DFT results

defect chalcopyrite CdIn2Te4 / HSE06 / calculated smallest direct band-gap energy Eg,dir: 1.66 eV / calculated Eg^SOC: 1.35 eV [experiment: smallest direct gap = 1.25 eV (293 K, unpolarized, optical absorption), band gap = 1.2 eV (295 K, photocurrent spectroscopy)]
Co2NiGe2 (Pmma) / r2SCAN / formation energy per atom: -0.1 eV per atom
AgZn2GaS4(101) (I-42m) / r2SCAN+rVV10 / surface energy per unit area: 0.7 J m⁻²
AgCuHgSnSe4 (I-4) / r2SCANh / calculated bandgap: 0.3 eV